DFT results

When a (010) slab of Pd₄Cu₃In₂ in C2/m (6.0 Å thick film) is calculated with r²SCAN, the surface energy is 1.38 J/m².
We ran PET-OMAD-S (machine-learned potential) on Au at the Ag position (site 2 of 5) in SrLaAg₁₀ in Pmmm (1/20 substitution) and found that its substitution energy is -0.41 eV.
We ran rev-vdW-DF2 on the (100) surface of Pd4BiAs3 in Imm2 (9.7 Å film) (remark: doubtful: it includes the strain energy of another functional's geometry) and found that its surface energy is 0.90 J/m².
When Au₂In₂SnBi in Cm is calculated with GGA-PBEsol, the density of states within about 0.4 eV of the Fermi level is 0.424 states/eV per atom and the energy of mixing from AuInBi and AuInSn in the R-3m structure is 3.328 meV/atom.
We ran r2SCAN+D3(BJ) on a neutral vacant H site (site 1 of 2) in ZnP₂O₄H₄ in Pmma (pure-element reservoirs, 44-atom supercell) and found that its formation energy is 1.67 eV.
When a (110) slab of MgZrPd₂ in P4/mmm (6.8 Å thick film) is calculated with HSE, the work function is 3.98 eV.
When Rb2CaH4 in I4/mmm is calculated with r²SCAN, the volume is 21.2 Å³ per atom. When it is measured, the volume is 21.57 Å³/atom (diffraction).
We ran LDA on Bi at the Zn position (site 1 of 3) in MgCdZn₆S₈ in P4̄2m (1/12 substitution) (remark: doubtful) and found that its net spin moment of the cell is 0.003 μB and its largest spin moment on one atom is 0.001 μB.
When Ti₂MnCo₆As₆ in R3̄ is calculated with BEEF-vdW, the magnetic moment is 0.36 μB per atom.
We ran r2SCAN+rVV10 on a neutral Sn antisite on the Sr site in Sr₂Ni₄SnSb₃ in P4̄m2 (cell size N_atoms = 30) and found that its density of states within about 0.4 eV of the Fermi level is 0.526 states/eV per atom.
We ran B3LYP on Co at the Sn position in chalcopyrite ZnSnAs₂ (1/10 substitution) (remark: doubtful: the k-mesh, or the interpolation on it, may be too coarse) and found that its calculated widest gap near the Fermi level is 0.436 eV, its calculated gap between filled and empty levels is 0.436 eV, its net spin moment of the cell is 1 μB and its largest spin moment on one atom is 0.025 μB. When undoped ZnSnAs2 (I-42d) is measured, the band gap is 0.7 eV.
When a (101̄0) slab of CrPdP in P6̄2m (5.5 Å thick film) is calculated with rev-vdW-DF2+SOC, the calculated band gap is 0.00 eV.
When a (110)-oriented film of ScPd (≈9 Å thick, Sc → Y substitution at the outermost Sc sites) is calculated with r²SCAN, the density of states within about 0.2 eV of the Fermi level is 0.827 states/eV per atom.
When a nanosheet of TaSn₃SSe₇ in Pm (1-layer-thick film) is calculated with rVV10, the cleavage energy is 0.37 J/m².
We ran r²SCAN on the (11-20) surface of Co5Cu2 in R-3m (3.7 Å film) and found that its density of states within about 0.2 eV of the Fermi level is 0.615 states/eV per atom, its spin polarisation near the Fermi level is -63.65 % and its largest spin moment on one atom is 2.098 μB.
We ran PBEsol+D3(BJ)+SOC on Zn at the Nb position in NbAu₂ in P6/mmm (1/9 substitution) (remark: doubtful) and found that its substitution energy is 1.36 eV.
We ran GGA-PBEsol on a neutral Si antisite on the Ge site in Sc₃Ni₄Ge₂Si₂ in Immm (pure-element reservoirs, 33-atom supercell) and found that its formation energy is -0.08 eV.
We ran HSE on a (100) slab of Y₂Rh₂Au in P4/mbm (10.7 Å thick film) and found that its calculated band gap is 0.00 eV.
When a (010) slab of MgHg₂Te₃ in Imm2 (20.6 Å thick film) is calculated with PBEsol+D3(BJ) (remark: doubtful: it includes the strain energy of another functional's geometry), the surface energy is 0.42 J/m².
We ran GGA-PBEsol on a (112̄0) slab of NaYSSe in R3m (6.0 Å thick film) and found that its electron affinity is 3.02 eV.
When the (100) surface of Zr4PtZn in C2/m (10.9 Å film) is calculated with GGA-PBEsol, the density of states within about 0.2 eV of the Fermi level is 1.204 states/eV per atom.
When a neutral vacant Ni site (8-fold site) in SrY₂Ni₄Ga₂ in C2/m (pure-element reservoirs, 27-atom supercell) is calculated with MS-PBEl (remark: doubtful: it includes the strain energy of another functional's geometry), the formation energy is 0.88 eV.
We ran r²SCAN on a (010) slab of C54 TiGe₂ (10.7 Å thick film) and found that its mean distance to the nearest neighbour is 2.604 Å, its distance between the film's outermost nuclei is 9.851 Å and its shortest distance between two atoms is 2.553 Å.
We ran r²SCAN on substitutional Co in rhombohedral Sb (1/32 substitution) and found that its density of states within about 0.4 eV of the Fermi level is 0.309 states/eV per atom.
When S at the Se position in Zn₃Se₂Te in I4̄m2 (1/10 substitution) is calculated with optB88-vdW, the calculated widest gap near the Fermi level is 0.948 eV and the calculated gap between filled and empty levels is 0.948 eV.
When a (010) slab of Tl₅BiTe₄ in C2/m (9.0 Å thick film) is calculated with PET-MAD-S 1.6 (machine-learned potential), the surface energy is 0.25 J/m².
We ran PET-MAD-S 1.6+D3(BJ) (machine-learned potential) on Sc₂CF₂ in P3̄m1 and found that its volume is 12.4 Å³ per atom.
We ran HLE16 on Ag2MnCr2S6 in C2/m and found that its largest spin moment on one atom is 3.949 μB.
When a (010) slab of BeZnS₂ in Pmn2₁ (14.5 Å thick film) is calculated with r²SCAN, the electron affinity is 2.90 eV.
We ran r²SCAN on W substituting for Nb in NbO in Pm-3m (8.33% W) and found that its lattice constant a is 4.208 Å, its mean distance from the doped site to its 4 nearest neighbours is 2.073 Å and its change in volume per atom is -0.700 %.
When a neutral Ga vacancy (5-fold site) in SrAu2Ga2 in P4/nmm (30-atom cell, from the pure elements) is calculated with BEEF-vdW (remark: doubtful: it includes the strain energy of another functional's geometry), the formation energy is 0.63 eV.
When a (001) slab of LiCrGe₂O₆ in C2/c (5.1 Å thick film) is calculated with PBEsol+DMFT, the largest lasting moment of a d shell in the paramagnet is 2.894 μB and the largest instantaneous moment of a d shell is 3.026 μB.